We ran PET-OMat-S (machine-learned potential) on C5SiN8 [I-4, No. 82] and found that its volume is 6 Å^3/atom.
We ran WC on niobium(V) oxide [Cmmm, No. 65] (uniaxially strained by -2.4% along [100]) and found that its volume is 14 Å^3/atom. As measured, unstrained Nb2O5 (C2/c) has a volume of 11.91 Å³/atom (diffraction).
We ran MACE-MPA-0 (machine-learned potential) on Co3Sn2S2 [R-3m, No. 166] ((10-10) biaxial strain, ε = +4.5%) and found that its volume is 17 Å^3/atom. Measurements on unstrained Co3Sn2S2 (R-3m) find a volume of 15.54 Å³/atom (diffraction).
When Zr4CP4 [I4/mmm] is calculated with DFT (LDA), the volume is 23 Å^3/atom.
We ran SevenNet-0 (machine-learned potential) on Sr2SnHfO6 [P4/mmm, No. 123] and found that its volume is 14 Å^3/atom.
When 4H diamond (carbon) is calculated with LAK, the volume is 6 Å^3/atom. Measurements on C (Fd-3m) find a volume of 5.67 Å³/atom (303 K, diffraction).
When Ca2TiTaO6 [P4/mmm, No. 123] (under 12 GPa) is calculated with PET-OMat-S (machine-learned potential), the volume is 12 Å^3/atom.
We ran DFT-PBEsol on hexagonal lanthana [P-3m1, No. 164] and found that its volume is 16 Å^3/atom. Measurements on La2O3 (Ia-3) find a volume of 18.62 Å³/atom (diffraction).
When PtAgCuAl [Pmmm, No. 47] (uniaxially strained by -0.8% along [010]) is calculated with DFT-PBEsol, the volume is 14 Å^3/atom.
When CaZnO2 [P3m1, No. 156] ((0001) biaxial strain, ε = +1%) is calculated with rigid-ion Morse (force field), the volume is 11 Å^3/atom.
We ran DFT-r2SCAN on Mg2SnSe3 [Immm, No. 71] and found that its volume is 23 Å^3/atom.
We ran DFT-PBEsol on PdAuBi8 [C222, No. 21] (uniaxially strained by -0.75% along [010]) and found that its volume is 28 Å^3/atom.
When B20 MnSi [P213] is calculated with rev-vdW-DF2, the volume is 11 Å^3/atom. Experimentally, MnSi (P213) has a volume of 11.82 Å³/atom (diffraction).
We ran rev-vdW-DF2 on GeS [F-43m] and found that its volume is 28 Å^3/atom. Experiment gives GeS (Pnma) a volume of 20.54 Å³/atom (diffraction).
When magnesium plumbide [Fm-3m, No. 225] is calculated with DFT-PBEsol, the volume is 27 Å^3/atom. When it is measured, the volume is 26.38 Å³/atom (293 K, diffraction).
We ran PET-MAD-S 1.6+D3(BJ) (machine-learned potential) on Sb4Se3S3 [Pmn21] (-0.8% biaxial strain in the (010) plane) and found that its volume is 26 Å^3/atom.